Simulation summary

formula, space group, method, remark, result, lab value
ordered AlP0.8Sb0.2, I-4, GFN1-xTB (tight binding), -, C44 44.43 GPa; Hill-averaged Poisson ratio 0.287; Vickers hardness predicted by an empirical model 5.122 GPa; longitudinal sound speed in the polycrystalline material 6.268 km s⁻¹; polycrystalline shear wave velocity 3.425 km s⁻¹; Debye temperature ΘD from the average sound velocity 406.7 K, -
IrGe, Pnma, hybrid DFT (HSE06), doubtful: it includes the strain energy of another functional's geometry, ΔEf -0.46 eV per atom, formation enthalpy = -66.21 kJ/mol (direct synthesis calorimetry)
KGdPo2, P63/mmc, DFT (r2SCAN), -, direction-averaged hole mass mh (harmonic mean) 0.304 m0; Hill-averaged shear modulus GH 15.43 GPa; E_Hill 38.61 GPa; C11 48.27 GPa; C12 16.77 GPa; C13 15.16 GPa, -
Y2PtGe, Amm2, PET-OMat-S (machine-learned potential), -, cell volume per atom 22.8 Å³ per atom, -